First-principles data

- Nb<sub>5</sub>In<sub>11</sub> (space group P4mm): mBEEF calculated band gap 0.0 eV
- Ti3WCN2 (space group Imm2, #44): BEEF-vdW density of states within about 0.2 eV of the Fermi level 0.444 states/eV per atom
- TiCo4Ge3 (space group I4/mmm), -2.4% biaxial strain in the (001) plane: GGA-PBEsol density of states within about 0.2 eV of the Fermi level 0.695 states/eV per atom, spin polarisation near the Fermi level -20.30 %, largest spin moment on one atom 0.512 μB, energy relative to the unstrained cell -1.354 meV/atom, mean in-plane stress, positive in tension 0.737 GPa
- NbCu<sub>2</sub>CoAl<sub>2</sub> (space group Pmma): r²SCAN density 7.061 g/cm³, mean distance to the nearest neighbour 2.488 Å, lattice constant a 4.230 Å, lattice constant b 2.824 Å, lattice constant c 13.10 Å, mean distance from the Cu site to its 14 nearest neighbours 2.798 Å
- Mg2AlBiO6 (space group R3), -0.8% biaxial strain in the (0001) plane: HSE calculated smallest direct gap 3.387 eV, energy relative to the unstrained cell 1.850 meV/atom, mean in-plane stress, positive in tension -3.171 GPa
- Hf<sub>2</sub>ReMn<sub>3</sub> (space group R-3m): r²SCAN calculated band gap 0.0 eV
- ZrPtS<sub>4</sub> (space group P2/m), -0.5% uniaxial strain parallel to [001]: r²SCAN+D3(BJ) volume 21 Å³/atom
- KSrCO<sub>3</sub>F (space group P-6m2): LDA volume 15 Å³/atom; vs measured: volume 16.07 Å³/atom (293 K, diffraction)
- La<sub>2</sub>GaAl<sub>2</sub>Sn (space group P-6m2): PET-MAD-S 1.6 (machine-learned potential) energy of formation -0.7 eV/atom
- AgNaIn<sub>2</sub>Te<sub>4</sub> (space group I-42m), in the AgCuIn<sub>2</sub>Te<sub>4</sub> lattice: M06-HF calculated smallest direct gap 5.978 eV, median energy of the optical transitions 10.11 eV
- In<sub>4</sub>AlAs<sub>5</sub> (space group Cm), (100) in-plane biaxial strain of -0.75%: HSE calculated smallest direct gap 0.874 eV, energy relative to the unstrained cell 1.178 meV/atom, mean in-plane stress, positive in tension -0.914 GPa
- Ti<sub>4</sub>HfSiN<sub>2</sub> (space group P-6m2): r²SCAN+SOC volume 13 Å³/atom
- CdMnOS (space group Pmmn), ↑↑↓↓ spin order: r²SCAN calculated band gap 0.0 eV
- Ge<sub>2</sub>SnTe<sub>4</sub> (space group C2/m): LAK (remark: doubtful: it includes the strain energy of another functional's geometry) energy of formation 0.1 eV/atom
- SnS<sub>2</sub>O<sub>8</sub> (space group C2/m): r²SCAN+rVV10 density 3.695 g/cm³, mean distance to the nearest neighbour 1.528 Å, lattice constant a 9.673 Å, lattice constant b 6.246 Å, lattice constant c 4.711 Å, β of the conventional cell 101.1 °
- CsBiTe2 (space group R3m): r²SCAN volume 42 Å³/atom
- ZrSnPt<sub>2</sub>Se<sub>8</sub> (space group P1): OFR2 mean electron mass 0.69 m_e
- CaBiF<sub>6</sub> (space group R-3): GGA-PBEsol (remark: doubtful: the average over energy may be far from the value at the Fermi level itself, and can even change the other way) density of states within about 0.4 eV of the Fermi level 0.340 states/eV per atom
- AlBN<sub>2</sub> (space group P3m1), (0001) in-plane biaxial strain of +1.5%: GGA-PBEsol energy relative to the unstrained cell 5.985 meV/atom, mean in-plane stress, positive in tension 7.802 GPa
- NiAg<sub>2</sub>CuSn<sub>2</sub> (space group Immm): PET-OMat-S (machine-learned potential) bulk modulus 81 GPa
- CrTi<sub>2</sub>HfN<sub>4</sub> (space group R3m), 6 GPa: MACE-MPA-0 (machine-learned potential) volume 10 Å³/atom
- SrCaMgAl7 (space group P-4m2): r²SCAN energy of formation -0.2 eV/atom
- NbMoSe4 (space group R3m): optB86b-vdW density of states within about 0.4 eV of the Fermi level 0.399 states/eV per atom
- KCaHgSb (space group P-43m): r²SCAN density 5.308 g/cm³, mean distance to the nearest neighbour 3.315 Å, lattice constant a 7.950 Å, mean distance from the Ca site to its 8 nearest neighbours 3.331 Å